Calculated properties

Within LDA, Cr2AlTaSe6 (#146) is found to have a net magnetic moment μ of 0.4 μB/atom.
FePI (#31) was studied in GGA-PBEsol, where its hole eff. mass (directional harmonic avg.) equals 0.545 m0, its Hill-averaged shear modulus GH equals 71.21 GPa, its Young's modulus (Voigt–Reuss–Hill average) equals 174.1 GPa, its ν_VRH equals 0.222 and its longitudinal wave velocity of the polycrystalline aggregate equals 5.409 km s⁻¹.
Within GGA-PBEsol, WTiO4 (#65) (+2% biaxial strain in the (010) plane) is found to have a cell parameter a of 6.763 Å, a lattice parameter b of 6.800 Å, a c lattice constant of 2.897 Å, a crystal density of 7.370 g/cm³, a mean distance to the closest neighbouring atom of 1.991 Å and a shortest bond length from O to its first coordination sphere of 1.991 Å.
Within MACE-MPA-0 (machine-learned potential), Ta2Mo2Ge3Si5 (Amm2) is found to have a min. optical phonon freq. at Γ (imag. as negative) of 92.42 cm⁻¹.
A sheet of WMoTe4 was studied in GGA-PBE, where its EA equals 3.7 eV.
Within PET-MAD-S 1.6 (machine-learned potential), TiTaNbN3 (#5) is found to have an average volume per atom of 10 A^3/atom.
Within GGA-PBEsol, HfSiW2O10 (#25) (remark: doubtful) is found to have an average DOS within approximately ±0.4 eV of the Fermi level of 0.075 states/eV per atom.
PbSi3C4 (#156) was studied in GGA-PBEsol, where its cell parameter a equals 3.230 Å, its c lattice constant equals 10.72 Å, its crystal density equals 5.821 g/cm³ and its mean distance to the closest neighbouring atom equals 1.915 Å.
Within GGA-PBE, Nb3Ru2Al3 (#25) is found to have a crystal density of 7.385 g/cm³, a mean distance to the closest neighbouring atom of 2.668 Å, a cell parameter a of 3.311 Å, a lattice parameter b of 4.359 Å, a c lattice constant of 8.753 Å and an average nearest-neighbor distance at the 14-coordinate Nb site of 2.933 Å.
β-Sn3N4 (#176) was studied in PBE+D3(BJ) (remark: doubtful), where its c11 equals 90.92 GPa, its c12 equals 140.8 GPa, its c13 equals 62.83 GPa, its c33 equals 234.4 GPa and its c44 equals 35.78 GPa.
ordered Ga0.5Al0.5N (#33) was studied in GGA-PBEsol, where its calculated band gap Eg equals 3.0 eV.
Te2P2O9 (#9) (+1% uniaxial strain along [100]) was studied in PET-OMat-S (machine-learned potential), where its average volume per atom equals 14 A^3/atom. As measured, unstrained Te2P2O9 (Cc) has a volume of 13.21 Å³/atom (298 K, diffraction).
In3PAs2 (#36) was studied in PET-MAD-S 1.6 (machine-learned potential), where its E_f equals -0.4 eV/atom.
Within PBE+rVV10L, AlCu (#166) is found to have a calculated band gap Eg of 0.0 eV. When AlCu (body-centered orthorhombic) is measured, the band gap is 0 eV (metallic, no gap).
Sm2Mn2Fe13Al2 (#12) was studied in GGA-PBE, where its average volume per atom equals 13 A^3/atom.
Within GGA-PBEsol, BiRuFe2O6 (#146) (at 5 GPa) (remark: not the ground state) is found to have an average volume per atom of 11 A^3/atom.
Within GGA-PBEsol, a sheet of AsSbSe2Te is found to have a min. optical phonon freq. at Γ (imag. as negative) of 58.29 cm⁻¹.
ordered Al0.5Ga0.5As (#1) was studied in PET-MAD-S 1.6 (machine-learned potential), where its E_f equals -0.5 eV/atom.
Within PBE+U, Eu3Al2Ge4O14 (P321) is found to have a cell parameter a of 8.378 Å and a c lattice constant of 4.999 Å.
Au4Ag5Sn3 (#156) (+1.2% biaxial strain in the (0001) plane) was studied in GGA-PBEsol (remark: doubtful), where its elastic strain energy equals 2.725 meV per atom.
Sb4As3I3 (#12) was studied in PBE+D3(BJ), where its shortest bond length from Sb to its first coordination sphere equals 2.799 Å and its longest Sb bond length in the first coordination shell equals 3.581 Å.
TiAs (#194) was studied in RPBE (remark: doubtful: it includes the strain energy of another functional's geometry), where its E_f equals -0.9 eV/atom.
Within PET-OMAD-S (machine-learned potential), GeSi3O8 (P-4) (+1% uniaxial strain along [100]) is found to have an average volume per atom of 15 A^3/atom.
Ba3SnTi2O9 (P4/mmm) was studied in AM05 (remark: doubtful), where its hole eff. mass (directional harmonic avg.) equals 1.160 m0.
Within revPBE, Ge2SiC (#25) (+2% uniaxial strain along [010]) is found to have an average DOS within approximately ±0.2 eV of the Fermi level of 0.218 states/eV per atom and a ⟨vF⟩ of 8.968 10⁵ m/s.
Within PBE0, Pb2SnTiO6 (#225) (remark: doubtful: the step to a band edge, which was taken from another method's bands, may not hold here) is found to have a calculated smallest valence-to-conduction band gap at the same k-point of 4.798 eV.
Within PET-OMat-S (machine-learned potential), ordered Zn0.5Hg0.5S (#156) (on the lattice of CdHgS2) is found to have a min. optical phonon freq. at Γ (imag. as negative) of 43.21 cm⁻¹.
Pb5S2Se2Te (#166) was studied in PET-OMat-S (machine-learned potential) (remark: without LO-TO splitting), where its maximum zone-center phonon frequency (no LO-TO splitting) equals 211 cm⁻¹.
Within PBEsol+U, spinel CdCr2S4 (no spin) is found to have a calculated band gap Eg of 0.0 eV. Experiment gives CdCr2S4 (spinel, Fd-3m) an optical gap of 1.6 eV (298 K).
Within PBE+D3(BJ), NaInCl4 (#166) is found to have a calculated band gap Eg of 1.7 eV.
monoclinic NaN3 (at 4.5 GPa) was studied in PBEsol+D3(BJ), where its hole eff. mass (directional harmonic avg.) equals 2.293 m0.
Within revPBE, beta-Ge3N4 is found to have a calculated band gap Eg of 2.1 eV.